Calculated properties

formula & space group & case & method & theoretical minimum vertical band gap [eV] & expt. \\
\hline
orthorhombic Pb3SrSe4 & Cmmm & - & HSE & 1.203 & - \\
GaAl2N3 & P4/nmm & -1.2% biaxial strain in the (110) plane & HSE & 3.824 & GaAl2N3 (alloy, P63mc): band gap = 4.87 eV (film, optical transmittance and reflectance) \\
SrAl2C2 & P-3m1 & - & MN12-SX & 2.005 & - \\
tetragonal MgRbSb & P4/nmm & at a pressure of 1 GPa & TASK & 2.623 & - \\
tetragonal Zn3BeTe4 & P-4m2 & - & GW (G0W0@r²SCAN) & 2.884 & - \\
epsilon-In2S3 & - & - & r²SCANh & 1.858 & In2S3 (β, I41/amd): smallest direct gap = 2.03 eV (300 K, optical) \\
Mg4ZnS2Te3 & R3m & - & r²SCAN & 1.920 & - \\
rhombohedral SnInYSrO6 & R3 & - & GGA-PBEsol & 2.511 & - \\